First-principles data

| Compound | Symmetry | System | Method | Remark | Result | expt. |
|---|---|---|---|---|---|---|
| Cd2Hg2Se3Te | #6 | - | DFT (PBEsol) | without LO-TO splitting | maximum zone-center phonon frequency (no LO-TO splitting) 179 1/cm | - |
| ordered Mg0.8Cd0.2S | #119 | - | DFT (PBEsol) | - | electron effective mass 0.25 m0 | - |
| Rb2PNO6 | Pm | - | SevenNet-0 (machine-learned potential) | - | frequency of the lowest Γ-point optical mode (negative values denote imaginary frequencies) 21.93 1/cm | - |
| KAs4O6I | P6/mmm | +1.5% biaxial strain in the (0001) plane | WC | - | computed smallest direct gap 2.470 eV | - |
| Y2Ga3N5 | #139 | - | DFT (PBEsol) | - | frequency of the lowest Γ-point optical mode (negative values denote imaginary frequencies) -291.7 1/cm | - |
| PbBi2SnO6 | #146 | - | MACE-MPA-0 (machine-learned potential) | - | frequency of the lowest Γ-point optical mode (negative values denote imaginary frequencies) 64.38 1/cm | - |
| YScGaN3 | #156 | - | DFT (PBEsol) | - | electron effective mass 0.35 m0 | - |
| Pb4MgSnTe6 | #164 | - | DFT (PBE) | - | V/N 33.5 Å^3/atom | - |
| SnGe2Te3 | #139 | - | SevenNet-0 (machine-learned potential) | - | ΔH_f -0.16 eV per atom | - |
| cubic SrTiO3 | - | at 4 GPa | DFT (PBEsol) | doubtful | frequency of the lowest Γ-point optical mode (negative values denote imaginary frequencies) 56.99 1/cm | - |
| ordered Ga0.5Al0.5N | #156 | - | HSE06@PBE | - | computed smallest direct gap 3.544 eV | - |
| NbWTe4 | - | two-dimensional crystal, +2% biaxial strain in its plane | DFT (PBE) | without LO-TO splitting | maximum zone-center phonon frequency (no LO-TO splitting) 247 1/cm | - |
| EuTiGe2 | #65 | - | PBE+U | - | max. atomic spin moment m_s 6.710 μB | - |
| perovskite KMgF3 | Pm-3m | - | DFT (PBEsol) | - | frequency of the lowest Γ-point optical mode (negative values denote imaginary frequencies) 142.4 1/cm; ε_∞ (isotropic average) 2.119; polarization-averaged long-wavelength refractive index 1.456; birefringence (n_e − n_o) 0.000 | electronic permittivity 1.85 (single crystal, infrared reflectivity at room temperature), refractive index 1.404 (at 632.8 nm) |
| Rh2InGe3 | #42 | - | LAK | - | electronic density of states near the Fermi level (within about 0.2 eV) 0.418 states/eV per atom | - |
| Li2Sn2O5 | #37 | - | HSE06@PBE | - | computed band gap E_g 3.55 eV | - |
| monoclinic TaTe2 | #12 | -1% biaxial strain in the (001) plane | r2SCAN+D3(BJ) | - | longest center-to-vertex distance in the Ta coordination polyhedron 2.910 Å; lattice strain perpendicular to the (001) planes 0.408 % | - |
| MoW2S9 | #65 | - | DFT (PBEsol) | - | bulk modulus B_0 76 GPa | - |
| Ni3Ag3Ga2 | Pmmm | - | DFT (PBE) | - | ΔH_f -0.03 eV per atom | - |
| ordered Hf0.5Zr0.5Si | #14 | -1.5% uniaxial strain along [001] | PET-MAD-S 1.6 (machine-learned potential) | - | V/N 17.2 Å^3/atom | - |
| Cd2Zn2S3Se | #156 | - | DFT (PBEsol) | without LO-TO splitting | maximum zone-center phonon frequency (no LO-TO splitting) 331 1/cm | - |
| AgInAsCl | #156 | -2% biaxial strain in the (0001) plane | r2SCAN meta-GGA | without LO-TO splitting | maximum zone-center phonon frequency (no LO-TO splitting) 244 1/cm | - |
| MgB2ZrO6 | #148 | - | HSE06@PBE | - | computed band gap E_g 6.48 eV | - |
| α-CsPbBr3 | - | +1.2% uniaxial strain along [110] | rSCAN | - | computed band gap E_g 2.12 eV | - |